DFT results

crystal, space group, system, method, remark, calculated band gap Eg [eV], experiment
Au5CuSn6, P-3m1, -0.8% biaxial strain in the (0001) plane, r2SCAN, -, 0.00, -
Cd2TeSe, P-4m2, -3% biaxial strain in the (001) plane, HSE06, -, 1.20, -
WO2, P6_3/mmc, -, r2SCAN+rVV10, -, 1.19, -
WO3, Pm-3m, -, HSE06, -, 1.59, WO3 (P21/c): band gap 2.76 eV
InGa3N4, P3m1, -, GW (G0W0@PBE), -, 1.47, "InGa3N4 (alloy, P63mc): band gap 2.55 eV (film, 105 nm, 295 K, optical transmission)"
CoNiGe, P3m1, cell parameters taken from PdNiGe, WC, -, 0.00, -
ScInSiGeO7, P1, (001) in-plane biaxial strain of -1.2%, r2SCANh, -, 4.98, -
LiBiO3, C2/c, -, PBE0@PBE, -, 2.81, LiBiO3 (Pccn): band gap 1.63 eV
2H-SiC, P63mc, -1% biaxial strain in the (11-20) plane, PBEsol, -, 2.09, "unstrained SiC (2H, P63mc): band gap 3.3 eV (indirect)"
CdH2O2, P-3m1, +4.5% axial strain in the [11-20] direction, GW (G0W0@PBE), -, 3.24, "CdH2O2 (P-3m1): band gap 4.45 eV (nanostructure, 40 nm, optical absorption)"
Mo2S2SeTe, P3m1, (0001) in-plane biaxial strain of -1.5%, LDA, -, 0.42, -
chalcopyrite CuAlTe2, -, -, HSE06, -, 2.12, band gap 2.06 eV (approximate)
InS, C2/m, (001) in-plane biaxial strain of +1%, WC, -, 0.49, "unstrained InS (orthorhombic, Pnnm): band gap 2.07 eV (4.2 K)"
PbCdSeTe, R3m, -, mBJ, -, 0.72, -
InGaAsSb, R3m, -, PBE, -, 0.00, -
rock-salt ScN, -, -1.2% axial strain in the [110] direction, TPSS, -, 0.00, unstrained ScN (Fm-3m): band gap 0.9 eV
MgZnO2, P-1, -, PBE0@PBE, -, 4.48, Mg0.5Zn0.5O (alloy): band gap 4.5 eV (film)
Y2InGaO6, P-6m2, -, HSE06@PBE, -, 3.93, -
ZnGeNAs, P3m1, at 7.5 GPa, SCAN, -, 0.00, -
Sb2STe2, R3m, "under biaxial strain of +2.25% in the (0001) plane, other dimensions fixed", HSE06@PBE, -, 0.67, -
Cd3S2Se, C2, -, r2SCAN+rVV10, doubtful, 0.26, -
NdMn2Si2, I4/mmm, +1% uniaxial strain along [001], PBEsol, -, 0.00, -
Nb2CSi, Pmc2_1, -, r2SCAN, -, 0.00, -
Sr3Ti2SnO9, P4/mmm, -, HSE06, -, 3.28, -